formula  symmetry  system  lab value  method  remark  result
orthorhombic CdCu<sub>2</sub>PbS<sub>2</sub>Se<sub>2</sub>  Fmm2, No. 42  -  -  HISS+SOC  doubtful  calculated smallest direct gap 0.652 eV
rhombohedral cesium hexafluoroaurate  R-3, No. 148  -  -  HSE  -  calculated smallest direct gap 4.592 eV
monoclinic In<sub>3</sub>Sb<sub>2</sub>Te<sub>6</sub>Y  Cm, No. 8  -  -  HSE  -  calculated smallest direct gap 1.047 eV
rhombohedral ordered K<sub>0.5</sub>Li<sub>0.5</sub>F  R-3m, No. 166  -  -  DFT-LDA  -  calculated smallest direct gap 5.207 eV
orthorhombic strontium scandate  Cmcm, No. 63  -  -  TASK  -  calculated smallest direct gap 4.181 eV
rhombohedral LuAP  R32, No. 155  using the GaAlO<sub>3</sub> cell parameters  -  HSE  -  calculated smallest direct gap 7.155 eV
orthorhombic SiSe2  Ibam  at 0.5 GPa  -  r2SCAN+D3(BJ)  doubtful: two programs disagree under rev-vdW-DF2  calculated smallest direct gap 2.232 eV
cubic LiRuSiTa  F-43m, No. 216  -  -  SCAN  -  calculated smallest direct gap 1.863 eV
rhombohedral BrF<sub>2</sub>Li  R-3m, No. 166  -  -  DD-RSH-CAM  -  calculated smallest direct gap 4.780 eV
LiYSe2  R3m  -  -  TPSS  -  calculated smallest direct gap 2.448 eV
tetragonal LiS<sub>2</sub>Y  P4/mmm, No. 123  -  -  GW (G₀W₀@r2SCAN)  -  calculated smallest direct gap 1.875 eV
tetragonal ordered Sr<sub>0.5</sub>Ca<sub>0.5</sub>ZnCl<sub>4</sub>  I-4, No. 82  sheared by +3.6% between the [001] and [110] axes  -  DD-PBE0  -  calculated smallest direct gap 7.353 eV
monoclinic Br<sub>6</sub>Ca<sub>2</sub>Pb  C2/m, No. 12  -1.2% isotropic strain within the (001) plane  -  HSE06+D3(BJ)  -  calculated smallest direct gap 4.347 eV; energy relative to the unstrained cell 1.050 meV/atom; mean in-plane stress, positive in tension -0.432 GPa
triclinic Cl<sub>4</sub>S<sub>3</sub>SeZn<sub>4</sub>  P1, No. 1  -  -  r²SCAN  -  calculated smallest direct gap 2.569 eV
trigonal Mg<sub>3</sub>Se<sub>5</sub>TeZn<sub>3</sub>  P3m1, No. 156  -  -  DFT-LDA  -  calculated smallest direct gap 0.637 eV
monoclinic magnesium metagermanate  P2<sub>1</sub>/m, No. 11  -  MgGeO3 (Pbca): optical gap = 5.68 eV (polycrystal, 295 K, diffuse reflectance)  DFT-LDA  -  calculated smallest direct gap 3.395 eV